{"formula": "Pb₃SnS₄", "sg": "Cmmm", "case": "P = 2 GPa", "xc": "DFT-PBEsol", "computed band gap [eV]": 0.00}
{"formula": "hexagonal Ta5Si3", "sg": "P63/mcm", "case": "+1% biaxial strain in the (0001) plane", "xc": "r2SCAN+rVV10", "computed band gap [eV]": 0.00, "lab value": "unstrained Ta5Si3 (hexagonal, P63/mcm): band gap = 0 eV (metallic, no gap)"}
{"formula": "A15 SnZr₃", "sg": "Pm-3n", "xc": "DFT (LDA)", "computed band gap [eV]": 0.00, "lab value": "band gap = 0 eV (A15, a metal, no gap)"}
{"formula": "Al₃NO₃", "sg": "R-3m", "case": "under uniaxial strain of +2% in the [0001] direction, other dimensions fixed", "xc": "DFT-PBEsol", "computed band gap [eV]": 3.98}
{"formula": "CaMgPt6O8", "sg": "Pm-3", "xc": "LDA (VWN)", "computed band gap [eV]": 0.00}
{"formula": "Ag2PdH4", "sg": "I4/mmm", "case": "on the lattice of K2PdH4", "xc": "DFT-r2SCAN", "computed band gap [eV]": 0.55}
{"formula": "Al₂AgTi", "sg": "P4/mmm", "case": "P = 6 GPa", "xc": "revPBE", "computed band gap [eV]": 0.00}
{"formula": "ReWS₂Te₂", "case": "atomically thin sheet", "xc": "DFT-PBE", "computed band gap [eV]": 0.00}
{"formula": "Hf₂TeSeS₂", "case": "atomically thin sheet", "xc": "HSE06@PBE", "computed band gap [eV]": 1.44}
{"formula": "SiGe", "sg": "P3m1", "case": "under uniaxial strain of +1.5% in the [0001] direction, other dimensions fixed", "xc": "GFN1-xTB (tight binding)", "computed band gap [eV]": 0.15, "lab value": "Si0.5Ge0.5 (alloy, amorphous): optical gap = 1.45 eV (film, hydrogenated a-Si,Ge:H, about 50 at.% Ge, glow discharge, Tauc plot)"}
{"formula": "Pb2RuSnO6", "sg": "Pmm2", "xc": "DFT-PBE", "computed band gap [eV]": 0.00}
{"formula": "Hg₂Ag₃Zr₃", "sg": "Pmm2", "xc": "DFT-PBE", "computed band gap [eV]": 0.00}
{"formula": "TiZrPb₂O₆", "sg": "Fm-3m", "xc": "DFT-HSE06", "computed band gap [eV]": 3.88}
{"formula": "Pb3ZrTi2O9", "sg": "P4/mmm", "xc": "DFT-HSE06", "remark": "doubtful: the step to a band edge, which was taken from another method's bands, may not hold here", "computed band gap [eV]": 2.99}
{"formula": "ZnCaO₂", "sg": "P-4m2", "case": "biaxially strained by +1.5% in the (001) plane, cell otherwise fixed", "xc": "PBE0@PBE", "computed band gap [eV]": 3.41}
{"formula": "Zn₂Ni₇CoLa₂", "sg": "P-6m2", "xc": "DFT-PBEsol", "computed band gap [eV]": 0.00}
{"formula": "ZrGeTe₄", "sg": "Cmc2₁", "case": "uniaxial strain ∥ [001]: -1.2%", "xc": "DFT-PBE", "computed band gap [eV]": 0.26, "lab value": "ZrGeTe4 (Cmc21): optical gap = 0.5 eV (roughly, an indirect gap, at room temperature, from a Tauc plot, on bulk flakes)"}
{"formula": "ZrVW", "sg": "Imma", "case": "-1.5% biaxial strain in the (001) plane", "xc": "rev-vdW-DF2", "computed band gap [eV]": 0.00}
{"formula": "MoWSeTe₃", "sg": "P3m1", "xc": "GLLB-SC", "computed band gap [eV]": 0.91}
{"formula": "tetragonal ZrOS", "case": "biaxial ε∥ = -1.2%, (110) plane", "xc": "DFT-HSE06", "computed band gap [eV]": 1.64}
{"formula": "Cu₄ICl₃", "sg": "P-43m", "xc": "WC", "computed band gap [eV]": 0.52}
{"formula": "Nb₂ZrN₃", "sg": "P4/mmm", "xc": "DFT-r2SCAN", "computed band gap [eV]": 0.00}
{"formula": "NiCoSi₂", "sg": "Pmc2₁", "case": "biaxial ε∥ = -1.5%, (010) plane", "xc": "DFT-PBEsol", "computed band gap [eV]": 0.00}
{"formula": "thortveitite-type In₂Si₂O₇", "case": "P = 6 GPa", "xc": "DFT (LDA)", "computed band gap [eV]": 2.97}
{"formula": "NbFeLiO₄", "sg": "Imma", "case": "uniaxial strain ∥ [100]: -2.4%", "xc": "DFT (LDA)", "computed band gap [eV]": 0.00}
{"formula": "zinc-blende GaAs", "sg": "F-43m", "case": "-3% uniaxial strain along [001], other dimensions held", "xc": "GW (G₀W₀@PBE)", "computed band gap [eV]": 1.01, "lab value": "unstrained GaAs (cubic, F-43m): band gap = 1.42 eV (direct)"}
{"formula": "Pb2AlBiO6", "sg": "Fm-3m", "xc": "GLLB-SC", "computed band gap [eV]": 1.40}
{"formula": "Ba₂SbI", "sg": "P4/mmm", "case": "biaxial ε∥ = +2.4%, (001) plane", "xc": "LDA+SOC", "computed band gap [eV]": 0.00}
{"formula": "In₂Ge₂O₅", "sg": "P-3m1", "xc": "DFT-HSE06", "computed band gap [eV]": 1.05}
{"formula": "W₂LaNaO₈", "sg": "I-4", "case": "uniaxial strain ∥ [001]: +2%", "xc": "DFT-PBE", "computed band gap [eV]": 4.06, "lab value": "unstrained W2LaNaO8 (I41/a): optical gap = 4.07 eV (powder, UV absorption spectroscopy)"}
{"formula": "AlMgPO₅", "sg": "P2₁/c", "case": "+1.12% shear, axes [010] and [001]", "xc": "DFT-HSE06", "computed band gap [eV]": 6.97}
{"formula": "TiSiO4", "sg": "Cmmm", "xc": "GW (G₀W₀@LDA)", "computed band gap [eV]": 2.87}